First-principles data

HSE06 gives MnRe2O8 (space group P-3m1) (+1.5% biaxial strain in the (0001) plane) (remark: not the ground state) a largest on-site spin moment of 4.379 μ_B. PBEsol predicts that K$_{2}$BaMnV$_{2}$O$_{8}$ (space group P-3m1) ((11-20) plane strained biaxially by +2%) has a largest on-site spin moment of 3.970 μ_B, an E$_{strained}$ − E$_{unstrained}$ of 4.185 meV atom⁻¹ and an average in-plane stress (tensile positive) of 2.495 GPa. vdW-DF-C09 gives FeOI (space group P2/c) a largest on-site spin moment of 3.583 μ_B. HSE12s gives Pu$_{2}$O$_{2}$S (space group P-3m1) a largest on-site spin moment of 4.340 μ_B. HSE06 predicts that LaCr4Se8 (space group R-3m) (spins alternating (10-10) planes) has a largest on-site spin moment of 3.079 μ_B. r2SCAN gives MoIr$_{3}$Mn$_{2}$ (space group C2/m) (remark: not the ground state; doubtful: a reported test of magnetic order or of stability may not show what is said of it) a largest on-site spin moment of 3.135 μ_B. SCAN predicts that KMnVF$_{6}$ (space group P312) has a largest on-site spin moment of 4.617 μ_B. PBEsol predicts that CrBiTe₂ (space group R-3m) (at 1.5 GPa) (remark: doubtful: a reported test of magnetic order or of stability may not show what is said of it) has a largest on-site spin moment of 2.752 μ_B. PBEsol gives USb$_{2}$ (space group Pa-3) a largest on-site spin moment of 1.991 μ_B and a relative total energy (Pnma phase taken as zero) of 547.9 meV atom⁻¹. When USb2 (P4/nmm) is measured, the ordered moment is 1.9 μB (single crystal, for U, elastic neutron scattering). PBEsol predicts that BaNiTe$_{2}$O$_{8}$ (space group R-3) (spin spiral with a rotation angle of 120°) has a largest on-site spin moment of 1.483 μ_B and a ΔE with respect to the FM-start solution of -1.959 meV per Ni atom. PBEsol predicts that Ba$_{2}$SrRuS$_{6}$ (space group I4/m) (pressure: 4.5 GPa) has a largest on-site spin moment of 0.000 μ_B. r2SCAN predicts that MgMnF$_{6}$ (space group Fm-3m) (+−+− spin arrangement) has a largest on-site spin moment of 2.401 μ_B and an energy relative to the ferromagnetically initialized state of -2.208 meV per Mn atom.